Simulation summary

## Cs2RbAlCl6 in Fm-3m, neutral Rb interstitial, 30-atom cell
r2SCAN+rVV10 results
calculated largest energy gap near the Fermi level: 4.088 eV
calculated occupied-unoccupied gap: 0.663 eV

## hexagonal CaHg2 in P6/mmm, No. 191, (11-20) face, 9.8 Å thin film
hybrid DFT (HSE06) results
workfunction: 3.81 eV

## hexagonal Ni2Cu3Al3 in P-62m, No. 189, Zn incorporated on the Al sublattice (Zn_Al), 1 of 9 replaced
BEEF-vdW results
near-Fermi-level density of states (DOS, window half-width ≈ 0.4 eV): 0.337 states/eV per atom

## trigonal Ni2In3 in P-3m1, No. 164, Nb incorporated on the Ni sublattice (Nb_Ni), 1 of 12 replaced
DFT (r2SCAN) results
lattice parameter along the a axis: 4.433 angstrom
lattice constant c: 5.334 angstrom
average nearest-neighbor distance at the 11-coordinate dopant site: 2.821 angstrom
relative change in volume per atom: 3.175 %

## In2Te, (110) slab, thickness ≈ 12 Å, Tl substituted for the outermost In
rMS-RPBEl results
workfunction: 3.94 eV

## trigonal Ir2Rh in P-3m1, No. 164, (10-10) face, 9.3 Å thin film
hybrid DFT (HSE06) results
near-Fermi-level density of states (DOS, window half-width ≈ 0.2 eV): 0.887 states/eV per atom

## orthorhombic Ga2GeO5 in Pnnm, No. 58, Be incorporated on the Ga sublattice (Be_Ga) (6-fold site), 1 of 8 replaced
TM results
total spin moment per cell: 1 μ_B
largest atomic spin magnetic moment: 0.635 μ_B

## trigonal V5W4 in P-3m1, No. 164, Mo incorporated on the W sublattice (Mo_W) (next to 8 V), 1 of 16 replaced
DFT (PBEsol) results
energy of substitution: -0.09 eV

## TaMo3Ge4Si4 in Pm, Al substituting for Si (next to 3 Ge, 3 Mo, 2 Si and 2 Ta), 1 in 8
DFT (PBEsol) results
near-Fermi-level density of states (DOS, window half-width ≈ 0.4 eV): 0.311 states/eV per atom

## tetragonal TiW2Mn in P4/nmm, No. 129, (1 0 0) face, 4.3 Å thin film
DFT (r2SCAN) results
remark: doubtful
calculated band gap: 0.00 eV

## rhombohedral Sr3Bi2 in R-3, No. 148, Te incorporated on the Bi sublattice (Te_Bi), 16.7% Te doping
DFT (r2SCAN) results
largest atomic spin magnetic moment: 0.045 μ_B

## tetragonal MoFe4 in I4/mmm, No. 139
WC results
near-Fermi-level density of states (DOS, window half-width ≈ 0.2 eV): 0.672 states/eV per atom
near-EF spin polarization: 17.08 %
largest atomic spin magnetic moment: 2.502 μ_B

## monoclinic Tl2CS3 in C2/c, No. 15
DFT (r2SCAN) results
V/N: 25.6 Å³ per atom

## tetragonal Ta3W in P4/mmm, No. 123, Mo incorporated on the W sublattice (Mo_W), 1 of 8 replaced
hybrid DFT (HSE06) results
near-Fermi-level density of states (DOS, window half-width ≈ 0.4 eV): 0.895 states/eV per atom

## tetragonal Co2CuSi2 in P4/mbm, No. 127, Au incorporated on the Co sublattice (Au_Co), 1 of 12 replaced
DFT (r2SCAN) results
energy of substitution: 2.61 eV

## Sn7Ge2Si7 in P2, Ga substituting for Sn (site 4 of 5), 1 in 14
DFT (PBEsol) results
near-Fermi-level density of states (DOS, window half-width ≈ 0.4 eV): 0.159 states/eV per atom

## monoclinic Ti10NiSnSb4 in C2, No. 5
DFT (r2SCAN) results
near-Fermi-level density of states (DOS, window half-width ≈ 0.4 eV): 0.929 states/eV per atom

## ilmenite-type ZnSiO3, Cd incorporated on the Si sublattice (Cd_Si), 1 of 14 replaced
DFT (LDA) results
total spin moment per cell: 1.999 μ_B
largest atomic spin magnetic moment: 0.211 μ_B

## Ti6Al2O in P-3m1
DFT (PBEsol) results
ΔEf: -0.89 eV per atom

## TaMo3 in P-1, W substituting for Mo (site 3 of 4), 1 in 24
DFT (PBEsol) results
energy of substitution: 0.09 eV

## tetragonal Ta3Ru4Al in P4/mmm, No. 123
hybrid DFT (HSE06) results
calculated band gap: 0.00 eV

## tetragonal Ti2In3 in P4/m, No. 83, Ta incorporated on the Ti sublattice (Ta_Ti), 1 of 12 replaced
mBEEF results
near-Fermi-level density of states (DOS, window half-width ≈ 0.4 eV): 0.583 states/eV per atom

## 4H-SnS2
DFT (LDA) results
calculated largest energy gap near the Fermi level: 0.747 eV
calculated occupied-unoccupied gap: 0.747 eV
lab value: band gap 2.22 eV (4-layer polytype, optical absorption)

## Cu3Sn in P63/mmc
SCAN+rVV10 results
remark: doubtful: the cell isn't fully relaxed
near-Fermi-level density of states (DOS, window half-width ≈ 0.4 eV): 0.246 states/eV per atom